Computed values

wurtzite zinc telluride, +1.5% [11-20] uniaxial strain, lateral dimensions fixed
functional: PET-OMat-S (machine-learned potential)
energy relative to the unstrained cell: 1.426 meV/atom
uniaxial stress, positive in tension: 1.021 GPa

Ag2ZnPbS4 (I-42m), at 3 GPa
functional: HSE
remark: doubtful
calculated band gap: 0.49 eV

SnGe5Se5Te (P3m1, no. 156)
functional: PET-OMat-S (machine-learned potential)
shear modulus (Hill average): 18.86 GPa
Young's modulus (Hill average): 47.35 GPa
elastic constant C11: 75.11 GPa
elastic constant C12: 21.63 GPa
elastic constant C13: 23.28 GPa
elastic constant C33: 31.02 GPa

Nb2N (niobium subnitride) (Pnnm, no. 58)
functional: SevenNet-0 (machine-learned potential)
volume: 13.7 Å³ per atom

SrBaTi2N4 (P4mm, no. 99)
functional: GGA-PBEsol
remark: doubtful
electron effective mass: 0.22 electron masses

MoP (P-6m2), +1.6% uniaxial strain along [1-100]
functional: PET-MAD-S 1.6 (machine-learned potential)
lowest optical phonon at the zone centre (negative if imaginary): 339.2 cm⁻¹

Sc2AlTl (Fm-3m)
functional: GGA-PBEsol
lowest optical phonon at the zone centre (negative if imaginary): 141.0 cm⁻¹

AuSn2In (I4/mmm, no. 139), with the lattice vectors of AuAg2In
functional: LDA (VWN)
remark: doubtful
mean Fermi velocity: 14.01 10⁵ m/s

Be2Hg2ZnS5 (I-4m2, no. 119)
functional: GGA-PBEsol
lowest optical phonon at the zone centre (negative if imaginary): 24.47 cm⁻¹

BaAuSi (Pmma, no. 51)
functional: PET-OMAD-S (machine-learned potential)
volume: 26.2 Å³ per atom

In3BP4 (R3m, no. 160)
functional: PET-MAD-S 1.6 (machine-learned potential)
elastic constant C44: 31.65 GPa
Poisson's ratio (Hill average): 0.327
Vickers hardness (empirical estimate): 4.504 GPa
longitudinal speed of sound in a polycrystal: 5.085 km/s
transverse speed of sound in a polycrystal: 2.578 km/s
elastic Debye temperature: 306.3 K

anatase-type zirconium oxide, (110) plane strained biaxially by +2.4%
functional: MS-B86bl
calculated smallest direct gap: 4.355 eV
experiment: unstrained ZrO2 (monoclinic, P21/c): smallest direct gap 5.3 eV (electron energy loss spectroscopy)